Computed values

[MACE-MPA-0 (machine-learned potential)] SnPbGe2 (No. 26) (remark: without LO-TO splitting): maximum zone-center phonon frequency (no LO-TO splitting) = 180 cm-1
[HSE06 hybrid DFT] TaNi6In (P4/mmm) (remark: without LO-TO splitting): maximum zone-center phonon frequency (no LO-TO splitting) = 262 cm-1
[r2SCAN meta-GGA] ScNbO4 (scandium orthoniobate) (No. 12), +2.4% (001) biaxial strain (remark: without LO-TO splitting): maximum zone-center phonon frequency (no LO-TO splitting) = 856 cm-1
[r2SCAN meta-GGA] pyrite platinum dinitride, uniaxial strain ε = -0.75% along [001] (remark: without LO-TO splitting): maximum zone-center phonon frequency (no LO-TO splitting) = 910 cm-1; vs expt.: unstrained PtN2 (Pa-3): highest zone-centre phonon = 892 cm⁻¹ (Raman)
[MACE-MPA-0 (machine-learned potential)] TiWCoCu (No. 47), uniaxial strain ε = -1% along [001] (remark: without LO-TO splitting): maximum zone-center phonon frequency (no LO-TO splitting) = 265 cm-1
[DFT (PBEsol)] NiPtCl6 (No. 148) (remark: without LO-TO splitting): maximum zone-center phonon frequency (no LO-TO splitting) = 330 cm-1
[DFT (PBEsol)] cotunnite (plumbous chloride) (No. 62) (remark: without LO-TO splitting): maximum zone-center phonon frequency (no LO-TO splitting) = 220 cm-1
[r2SCAN+D3(BJ)] hcp argon, under 2 GPa pressure (remark: doubtful: two programs disagree under rVV10; without LO-TO splitting): maximum zone-center phonon frequency (no LO-TO splitting) = 132 cm-1
[MACE-MPA-0 (machine-learned potential)] Ir3Zn (No. 187), in the Co3Zn lattice (remark: without LO-TO splitting): maximum zone-center phonon frequency (no LO-TO splitting) = 371 cm-1
[PET-OMAD-S (machine-learned potential)] ZnCd2Se3 (P3m1) (remark: without LO-TO splitting): maximum zone-center phonon frequency (no LO-TO splitting) = 228 cm-1
[MACE-MPA-0 (machine-learned potential)] Ag2Bi2SeTe3 (No. 12) (remark: without LO-TO splitting): maximum zone-center phonon frequency (no LO-TO splitting) = 128 cm-1
[vdW-DF2] Ba3PtN (No. 221) (remark: without LO-TO splitting): maximum zone-center phonon frequency (no LO-TO splitting) = 115 cm-1
[PET-OMAD-S (machine-learned potential)] Ca2MgSbAs (No. 36) (remark: without LO-TO splitting): maximum zone-center phonon frequency (no LO-TO splitting) = 291 cm-1
[DFT (PBEsol)] B2 PdAl (No. 221), shear strain of +2.25% between the [110] and [001] directions (remark: without LO-TO splitting): maximum zone-center phonon frequency (no LO-TO splitting) = 253 cm-1
[rVV10] CSe2 (Cmce) (remark: without LO-TO splitting): maximum zone-center phonon frequency (no LO-TO splitting) = 1233 cm-1
[r2SCAN meta-GGA] V3RuN (No. 221) (remark: without LO-TO splitting): maximum zone-center phonon frequency (no LO-TO splitting) = 723 cm-1
[PET-OMAD-S (machine-learned potential)] alpha-silver gallate (No. 166), uniaxial strain ε = +1% along [11-20] (remark: without LO-TO splitting): maximum zone-center phonon frequency (no LO-TO splitting) = 638 cm-1; vs expt.: unstrained AgGaO2 (3-layer polytype, R-3m): highest zone-centre phonon = 674 cm⁻¹ (powder, Raman)
[DFT (PBEsol)] TaAsO (P21/c) (remark: without LO-TO splitting): maximum zone-center phonon frequency (no LO-TO splitting) = 633 cm-1
[DFT (PBEsol)] AuAg2 (No. 12), -1.5% (001) biaxial strain (remark: without LO-TO splitting): maximum zone-center phonon frequency (no LO-TO splitting) = 177 cm-1
[DFT-LDA] AgNCO (No. 63) (remark: doubtful: it relaxed to a cell whose proportions differ from the given one's by over 8%; without LO-TO splitting): maximum zone-center phonon frequency (no LO-TO splitting) = 2168 cm-1
[PET-OMat-S (machine-learned potential)] Hf2CdN (Cmcm) (remark: without LO-TO splitting): maximum zone-center phonon frequency (no LO-TO splitting) = 537 cm-1
[PET-MAD-S 1.6 (machine-learned potential)] SrPt3Al2 (No. 191) (remark: without LO-TO splitting): maximum zone-center phonon frequency (no LO-TO splitting) = 378 cm-1
[PET-OMAD-S+D3(BJ) (machine-learned potential)] In3GaP3As (No. 6), -0.75% (001) biaxial strain (remark: without LO-TO splitting): maximum zone-center phonon frequency (no LO-TO splitting) = 359 cm-1
[r2SCAN+D3(BJ)] ZrSHCl (No. 160), uniaxial strain ε = +2.4% along [1-100] (remark: without LO-TO splitting): maximum zone-center phonon frequency (no LO-TO splitting) = 1344 cm-1
[r2SCAN+D3(BJ)] Hf2SnS2Se4 (No. 156), uniaxial strain ε = -2% along [11-20] (remark: without LO-TO splitting): maximum zone-center phonon frequency (no LO-TO splitting) = 337 cm-1
[DFT (PBEsol)] Rb3K3TeS2Se3 (No. 146), uniaxial strain ε = -0.75% along [1-100] (remark: without LO-TO splitting): maximum zone-center phonon frequency (no LO-TO splitting) = 358 cm-1
[DFT (PBEsol)] VSnO2 (No. 166) (remark: without LO-TO splitting): maximum zone-center phonon frequency (no LO-TO splitting) = 490 cm-1
[PET-OMat-S+D3(BJ) (machine-learned potential)] Be2Cd2HgTe5 (No. 160) (remark: without LO-TO splitting): maximum zone-center phonon frequency (no LO-TO splitting) = 493 cm-1
[DFT (PBEsol)] VRh3 (Pm-3m), +1.5% uniaxial strain along [111], other dimensions held (remark: without LO-TO splitting): maximum zone-center phonon frequency (no LO-TO splitting) = 237 cm-1
[r2SCAN meta-GGA] BaHBrCl (No. 6) (remark: without LO-TO splitting): maximum zone-center phonon frequency (no LO-TO splitting) = 4379 cm-1
[PET-OMAD-S (machine-learned potential)] LiCo2Ge (No. 225) (remark: without LO-TO splitting): maximum zone-center phonon frequency (no LO-TO splitting) = 504 cm-1
[r2SCAN meta-GGA] TiO (titanium(II) oxide) (No. 189), -0.8% (10-10) biaxial strain (remark: without LO-TO splitting): maximum zone-center phonon frequency (no LO-TO splitting) = 596 cm-1